| crystal | space group | system | functional | remark | result | lab value |
|---|---|---|---|---|---|---|
| triclinic Bi2In2S3O3 | P1 | - | PBEsol | - | static dielectric constant 25.0 | - |
| Ta4WTi | P4/mmm | - | MS-PBEl | - | density of states within about 0.2 eV of the Fermi level 1.440 states/eV per atom | - |
| NiB | I41/amd | - | PBEsol | - | resistivity from phonons at 300 K (in the basal plane) 27.49 μΩ cm; resistivity from phonons at 300 K (along c) 41.94 μΩ cm; electron-phonon coupling constant λ 0.473; electrons' mean free path at 300 K 3.865 nm | NiB (Cmcm): resistivity = 50 μΩ cm (298 K), resistivity = 50 μΩ cm (295 K) |
| TeSePtS6 | Cm | - | HLE17 | - | hole mass (harmonic mean over directions) 1.002 m_e | - |
| orthorhombic InAl2P2As | Imm2 | - | PBEsol | - | volume 22.7 Å³/atom | - |
| trigonal AlBNP | P3m1 | - | M06-2X | - | calculated smallest direct gap 4.565 eV | - |
| tetragonal B3As2Sb | P-4m2 | - | PBEsol | - | lowest optical phonon at the zone centre (negative if imaginary) 92.50 cm⁻¹ | - |
| monoclinic SrGa4S7 | C2/c | - | optPBE-vdW | doubtful: it includes the strain energy of another functional's geometry | formation energy -1.05 eV/atom | - |
| monoclinic dititanium trisulfide | C2/m | in the unit cell of Sc2S3 | r²SCAN | - | net magnetic moment 0.40 μB/atom | - |
| rhombohedral SrAg2Al | R-3m | - | optB88-vdW | - | density of states within about 0.2 eV of the Fermi level 0.539 states/eV per atom; mean Fermi velocity 6.813 10⁵ m/s | - |
| monoclinic As3PS6 | P21 | - | r²SCAN+D3(BJ) | doubtful | hole mass (harmonic mean over directions) 1.153 m_e | - |
| HfSnSe2Te2 | P-3m1 | -3.6% uniaxial strain along [0001] | r²SCAN+D3(BJ) | - | density of states within about 0.2 eV of the Fermi level 0.137 states/eV per atom; energy relative to the unstrained cell 4.078 meV/atom; uniaxial stress, positive in tension -1.324 GPa | - |
| orthorhombic BaCu3O4 | Cmmm | +1.5% strain applied along the [001] axis | r²SCAN | doubtful: two programs disagree under PBEsol | longest distance from Cu to its first shell of neighbours 1.935 Å | - |
| tetragonal ordered Ba0.5Sr0.5La2CdO5 | I422 | - | HSE06 | - | calculated smallest direct gap 4.367 eV | - |
| RbScTe2 | R-3m | +0.5% uniaxial strain along [1-100] | PET-OMat-S (machine-learned potential) | - | volume 34.9 Å³/atom | - |
| monoclinic BaAgAuF6 | C2 | under +2.25% shear between [001] and [010] | vdW-DF-C09 | - | energy relative to the unstrained cell -0.050 meV/atom; shear stress -0.039 GPa | - |